First-principles data

We ran r2SCAN+rVV10 on Cu5Te2F in P4/mmm and found that its atomic volume is 15.3 A^3/atom.

When the (10-13) surface of Ca2LuS3 in P-3m1 is calculated with r2SCAN, the surface energy per unit area is 0.74 J m⁻².

When FeNiB in P4/nbm is calculated with r2SCAN (remark: the magnetic order is undecided), the magnetic moment is 0.83 μB per atom.

When SnIrS4 in Pbcm is calculated with r2SCAN, the mass density is 5.52 g/cc, the energy relative to competing phases is 5 meV per atom and the atomization energy per atom is 4.20 eV/atom.

We ran r2SCAN+U on K2Mn7Fe4O20(OH)2 in P-1 and found that its mass density is 4.58 g/cc and its energy relative to competing phases is 16 meV per atom.

When LaCo2AlO5 in P1 is calculated with r2SCAN+U, the atomic volume is 10.7 A^3/atom.

When AgGaSiO5 in P4/nmm is calculated with r2SCAN (remark: the magnetic order is undecided), the magnetic moment is 0.25 μB per atom.

We ran r2SCAN on Y7Zn2H10 in I4/mmm and found that its atomic volume is 14.1 A^3/atom.

We ran r2SCAN on Sc2Mn3Ni in R-3m and found that its atomic volume is 16.0 A^3/atom.

We ran r2SCAN on ScMoCrMn3 in P63mc (no spin) and found that its atomic volume is 13.0 A^3/atom.

We ran r2SCAN on LiBeP in P4/nmm and found that its bulk modulus B is 65 GPa.

We ran r2SCAN on CsMgFeH7 in C2 and found that its mass density is 3.05 g/cc, its energy relative to competing phases is 32 meV per atom and its atomization energy per atom is 2.54 eV/atom.

When PdIn2GeTe5 in P31m is calculated with r2SCAN+rVV10, the atomic volume is 31.1 A^3/atom.

We ran r2SCAN on LaYGa2O6 in I41/a and found that its calculated energy gap is 3.96 eV.

We ran r2SCAN on CoSnSi2 in P4/mmm and found that its magnetic moment is 0.27 μB per atom.

We ran r2SCAN on AsSe2 in P21 and found that its shear modulus G is 7 GPa and its tensile modulus is 18 GPa.

We ran r2SCAN on V2Mn3 in C2/m and found that its magnetic moment is 0.00 μB per atom.

We ran r2SCAN on YAl3S6 in Ibam and found that its atomic volume is 24.6 A^3/atom.

When Mn2CoRu5 in Pmm2 is calculated with r2SCAN, the magnetization allowing for noncollinear spins is 0.09 T and the energy gain of the most stable spin configuration, collinear or otherwise, over ferromagnetic alignment is 250 meV per magnetic atom.

When Sc3Ti3Mn6Ge4Si2 in P-62m is calculated with r2SCAN, the formation energy from the elements is -0.64 eV/atom.

We ran r2SCAN on CdCo3S4 in P-43m and found that its formation energy from the elements is -0.54 eV/atom.

We ran r2SCAN on CaNiGe2O6 in C2/c and found that its maximum atomic magnetic moment μ_max is 1.67 Bohr magnetons, its J_s is 0.00 T and its energy of the lowest non-ferromagnetic order relative to the ferromagnetic state is -5 meV per magnetic atom. When it is measured, the ordered moment is 2.09 μB (for Ni, 1.4 K, neutron powder diffraction).

We ran r2SCAN on SrIr2O5 in P-1 and found that its mass density is 8.09 g/cc, its energy relative to competing phases is 63 meV per atom and its atomization energy per atom is 5.23 eV/atom.

When MnV4O5 in R-3m is calculated with r2SCAN+U, the magnetic moment is 0.00 μB per atom.

When FeRuP3 in Pnma is calculated with r2SCAN+rVV10, the mass density is 6.30 g/cc, the energy relative to competing phases is 89 meV per atom, the atomization energy per atom is 4.97 eV/atom and the N(E_F) is 0.01 per eV per atom.

We ran r2SCAN on Ag2ZnI4 in I-4 and found that its magnetic moment is 0.00 μB per atom.

When Cu2OF2 in Fddd is calculated with HSE06, the calculated energy gap is 4.09 eV.

When Sr8Ti7VN16 in P4mm is calculated with r2SCAN, the formation energy from the elements is -1.57 eV/atom.

When B20 MnSi in P213 is calculated with r2SCAN, the maximum atomic magnetic moment μ_max is 2.19 Bohr magnetons, the J_s is 1.00 T, the absolute value of the spin polarization at E_F is 67 % and the energy of the lowest non-ferromagnetic order relative to the ferromagnetic state is 59 meV per magnetic atom. In experiments on it, the ordered moment is 0.4 μB (B20, for Mn, approximate, low-temperature helical phase) and the saturation magnetisation is 0.205 T (B20, bulk).

We ran r2SCAN on MoSi3 in P42/mnm and found that its atomic volume is 17.2 A^3/atom.

We ran PBEsol on CoPd5CuGaS2 in C222 and found that its formation energy from the elements is -0.30 eV/atom.

We ran PBEsol+U+V (U and V by linear response) on CuZnO2 in C2/m (element: Cu) and found that its E_g (PBEsol+U+V) is 1.52 eV.